Calculations on a neutral iodine self-interstitial (I_i) in cubic cesium iodide (32-atom cell) with hybrid DFT (HSE06) yield a theoretical largest spacing between adjacent energy levels near the Fermi level of 2.293 eV, a theoretical E_LUMO − E_HOMO of 1.020 eV and a largest single-site spin moment (m_max) of 0.316 Bohr magnetons. In the lab, undoped CsI (Pm-3m) shows a band gap of 6.14 eV (9 K, three-photon spectroscopy).
Calculations on a two-dimensional crystal of β-vanadium(V) oxide (1 layer) with optB88-vdW yield an electron affinity χ of 7.52 eV. Experiment gives V2O5 (Pmmn) an electron affinity of 6.46 eV.
Calculations on the (100) surface plane of monoclinic In2S2Se (space group C2, #5) (4.9 Å film) with DFT (PBE) yield a surface formation energy of 0.26 J m-2.
Calculations on orthorhombic Nb3AsP2 (space group Imm2, #44) with SevenNet-l3i5 (machine-learned potential) yield a formation energy from the elements of -0.89 eV/atom.
Calculations on Cr2AlB2 MAB phase with DFT (PBEsol) yield a density of states within about 0.4 eV of the Fermi energy of 0.506 states/eV per atom.
With PET-MAD-S 1.6 (machine-learned potential), we obtain for Mo2As3P (space group Cm) a formation energy from the elements of -0.35 eV/atom.
With rev-vdW-DF2, we obtain for the neutral germanium vacancy (V_Ge) (site 2 of 4) in trigonal ordered Sn0.25Si0.25Ge0.5 (space group P3m1, #156) (32-atom cell) a density of states within about 0.4 eV of the Fermi energy of 0.213 states/eV per atom.
Calculations on the (10-10) surface plane of B8 magnesium telluride (18.1 Å film) with hybrid DFT (HSE06) yield an IP of 6.10 eV.
With DFT (r2SCAN), we obtain for a neutral Ti-on-Zr antisite in Ba2ZrTiO6 (space group Fm-3m) (40-atom cell, from the pure elements) an E_f of 1.03 eV.
With PBE+D4, we obtain for the (110) surface plane of rock-salt indium(III) nitride (space group Fm-3m, #225) (6.6 Å film) (remark: doubtful: it includes the strain energy of another functional's geometry) a surface formation energy of 1.79 J m-2.
Calculations on the (11-20) surface plane of rhombohedral TiBi2AlO6 (titanium bismuth aluminum oxide) (space group R-3, #148) (5.5 Å film) with DFT (LDA) (remark: doubtful: it includes the strain energy of another functional's geometry) yield a surface formation energy of 0.71 J m-2.
Calculations on rhombohedral SbGaSe2Te (space group R3m, #160) with SevenNet-0 (machine-learned potential) (remark: doubtful: it includes the strain energy of another functional's geometry) yield a formation energy from the elements of -0.28 eV/atom.